| Compound | Symmetry | Case | Theory | Remark | Result | expt. |
|---|---|---|---|---|---|---|
| naquite (iron monosilicide) | - | -1.5% uniaxial strain along [111] | DFT (PBEsol) | - | lattice constant a 4.394 Å; density 6.572 g/cm³; mean distance to the nearest neighbour 2.256 Å; shortest distance from Fe to its first shell of neighbours 2.236 Å; longest distance from Fe to its first shell of neighbours 2.715 Å; mean transverse strain 0.345 % | unstrained FeSi (B20, P213): a = 4.49 Å (powder, mechanically alloyed, formed alongside B2 Fe(Al,Si)); unstrained FeSi (P213): density = 6.1 g/cm³ (300 K) |
| HgCd2Te3 | I-4m2 | - | vdW-DF2 | - | elastic constant C44 13.88 GPa; Poisson's ratio (Hill average) 0.365; longitudinal speed of sound in a polycrystal 2.763 km/s; transverse speed of sound in a polycrystal 1.274 km/s; elastic Debye temperature 125.2 K | - |
| TiNaRbF6 | F-43m | - | DFT (PBE) | - | shear modulus (Hill average) 15.48 GPa; Young's modulus (Hill average) 39.67 GPa; elastic constant C11 53.87 GPa; elastic constant C12 18.51 GPa; elastic constant C44 14.16 GPa | - |
| AlGaIn2O6 | R3 | +2% uniaxial strain along [0001], other dimensions held | HSE06@PBE | - | calculated smallest direct gap 3.718 eV | - |
| MoNbTiSi6 | P2 | - | r2SCAN meta-GGA | - | density of states within about 0.2 eV of the Fermi level 0.309 states/eV per atom | - |
| Ti2Li4SiGeO10 | P-4m2 | +3.6% biaxial strain in the (001) plane, other dimensions held | DFT (PBEsol) | - | mean electron mass 2.75 electron masses | - |
| lithium manganese(III) oxide | P2/c | +4.5% shear strain between [001] and [010] | SevenNet-0 (machine-learned potential) | - | energy relative to the unstrained cell 3.148 meV/atom; shear stress 2.312 GPa | - |
| Zn3HgS3Se | P3m1 | - | PET-OMat-S+D3(BJ) (machine-learned potential) | - | lowest optical phonon at the zone centre (negative if imaginary) 32.05 cm⁻¹ | - |
| Ni3GeSi2 | Pmm2 | +2% biaxial strain in the (001) plane | RPBE | - | density of states within about 0.4 eV of the Fermi level 0.310 states/eV per atom | - |
| ordered Ga0.5Al0.5P | P3m1 | - | GFN1-xTB (tight binding) | - | volume 21.9 Å³ per atom | - |
| t-tellurium | - | -1.6% biaxial strain in the (0001) plane | PBE+D3(BJ) | without LO-TO splitting | top optical phonon 126 cm⁻¹ | unstrained Te (trigonal, P3121): highest zone-centre phonon = 140 cm⁻¹ (300 K, Raman scattering) |
| Ta3Ni8Al | R3m | - | DFT (PBEsol) | - | density 11.72 g/cm³; mean distance to the nearest neighbour 2.474 Å; lattice constant a 4.705 Å; lattice constant c 23.04 Å; mean distance from the Ni site to its 6 nearest neighbours 2.352 Å | - |